DFT results

GaP by HSE => theoretical E<sub>gap</sub> 2.3 eV [experimental value: band gap = 2.26 eV (300 K)]
Ba4TiSb4 (P-43n) by HSE => theoretical E<sub>gap</sub> 1.4 eV
CdZnS2 (P-4m2) by HSE => theoretical E<sub>gap</sub> 2.5 eV
MgMn<sub>4</sub>O<sub>8</sub> (Imm2) by HSE => theoretical E<sub>gap</sub> 2.2 eV